Crystal	Space group	System	Functional	Remark	Result	lab value
ScLa₂InO₆	No. 146	-	DFT (PBE)	-	reciprocal of the direction-averaged inverse hole effective mass 1.935 m_0	-
Bi₄PO₄Cl	No. 12	-	DFT (PBEsol)	-	theoretical VBM–CBM gap 0.37 eV	-
CrCdSTe	No. 156	+0.5% uniaxial strain along [1-100]	PET-OMat-S (machine-learned potential)	-	energy difference ΔE with respect to the unstrained lattice 0.056 meV atom⁻¹; σ (uniaxial, tension positive) 0.200 GPa	-
FeCoPdCu	No. 47	+3% biaxial strain in the (001) plane	BLYP	-	theoretical VBM–CBM gap 0.00 eV	-
YLuO₃	No. 156	-3% biaxial strain in the (0001) plane, other dimensions held	r2SCAN meta-GGA	-	reciprocal of the direction-averaged inverse hole effective mass 0.957 m_0; mean in-plane stress σ∥ (positive = tensile) -14.77 GPa	-
TiWO₅	No. 31	-	PET-OMat-S (machine-learned potential)	-	lowest optical-branch frequency at the BZ center (negative for an imaginary mode) 29.64 cm-1	-
rock-salt zirconium mononitride	-	-	DFT (PBEsol)	-	V/N 11.8 Å³ per atom	volume 11.99 Å³/atom (diffraction)
Pt₄GeSi₃	No. 6	-1.2% biaxial strain in the (100) plane	DFT (PBE)	-	V/N 15.6 Å³ per atom	-
willemite-II silicon nitride	No. 220	-	r2SCAN meta-GGA	-	relative energy vs. the P63/m polymorph 99.77 meV atom⁻¹	-
A-type lutetia	No. 164	-	r2SCAN meta-GGA	-	V/N 12.7 Å³ per atom	Lu2O3 (I213): volume 14.02 Å³/atom (diffraction)
HfTiN₂	No. 187	-	PET-OMAD-S (machine-learned potential)	without LO-TO splitting	highest phonon wavenumber at q = 0 (without LO–TO splitting) 681 cm-1	-
ZnSn₃O₄	No. 107	+2% uniaxial strain along [001]	SevenNet-l3i5+D3(BJ) (machine-learned potential)	-	V/N 17.6 Å³ per atom	-
Be₂Zn₃S₄Se	No. 160	-	DFT (PBEsol)	-	V/N 17.8 Å³ per atom	-
Ga₂AlNAs₂	No. 6	-	MACE-MPA-0 (machine-learned potential)	-	E_form -0.31 eV per atom	-
Sc2S2Se	P-3m1	-	PBE+D3(BJ)	doubtful	reciprocal of the direction-averaged inverse hole effective mass 1.172 m_0	-
MnFe₂	No. 65	+1% biaxial strain in the (001) plane	DFT (PBE)	-	cell parameter a 4.038 Å; lattice parameter b 8.461 Å; cell length c 3.988 Å; mass density 8.123 g/cm³; mean nearest-neighbor separation 2.431 Å; shortest bond length from Mn to its first coordination sphere 2.420 Å	-
SrBiCuO₃	No. 63	-	DFT (PBEsol)	-	reciprocal of the direction-averaged inverse hole effective mass 1.295 m_0	-
Sn₂GeC	No. 24	+3.6% biaxial strain in the (001) plane	DFT (PBEsol)	-	longest Sn bond length in the first coordination shell 2.801 Å; strain along the (001) plane normal -4.931 %	-
HgZn7SeTe7	Pm	-	DFT (PBE)	-	me* 0.07 m_0	-
Ag₃PS₃	No. 161	on the lattice of Ag3AsS3	DFT (PBE)	-	me* 0.48 m_0	-
Ga₄As₃Sb	No. 8	-	MACE-MPA-0 (machine-learned potential)	-	E_form -0.28 eV per atom	-
MnBr2	-	sheet	PBEsol+U	without LO-TO splitting	highest phonon wavenumber at q = 0 (without LO–TO splitting) 243 cm-1	-
Si₃C₂Ge	No. 156	-	DFT-LDA	doubtful: it includes the strain energy of another functional's geometry	E_form 0.18 eV per atom	-
Ti₃TaAl₈	No. 44	-1% biaxial strain in the (010) plane	PET-OMat-S (machine-learned potential)	-	energy difference ΔE with respect to the unstrained lattice 2.082 meV atom⁻¹; mean in-plane stress σ∥ (positive = tensile) -2.084 GPa	-
wurtzite aluminium phosphide	-	+2% uniaxial strain along [1-100]	DFT (PBE)	without LO-TO splitting	highest phonon wavenumber at q = 0 (without LO–TO splitting) 420 cm-1	-
HfSnS₄	No. 7	-	MACE-MPA-0 (machine-learned potential)	-	V/N 20.8 Å³ per atom	-
Ga₃AlPAs₃	No. 8	-	PET-OMAD-S (machine-learned potential)	-	V/N 22.1 Å³ per atom	-
Fe3Al	Fm-3m	at 12 GPa	DFT (PBEsol)	-	magnetic moment 1.41 μB per atom	Fe3Al (Fm-3m) at ambient pressure: saturation moment per atom 1.3 μB
Sr₂Ag₅Cd₅	No. 187	-	SevenNet-l3i5 (machine-learned potential)	-	incompressibility 51 GPa	-
SiO2	I4/mmm	+0.5% biaxial strain in the (001) plane	r2SCAN meta-GGA	-	cell parameter a 8.986 Å; cell length c 5.209 Å; mass density 1.897 g/cm³; mean nearest-neighbor separation 1.605 Å; shortest bond length from O to its first coordination sphere 1.602 Å; longest O bond length in the first coordination shell 1.611 Å	unstrained SiO2 (α): density 2.6 g/cm³
A15 V₃Al	-	-	DFT (PBEsol)	-	cell parameter a 4.751 Å; mass density 5.567 g/cm³; mean nearest-neighbor separation 2.446 Å	a = 4.83 Å (X-ray powder diffraction)
Sc₂YAlO₆	No. 187	-	r²SCAN0	-	theoretical VBM–CBM gap 6.20 eV	-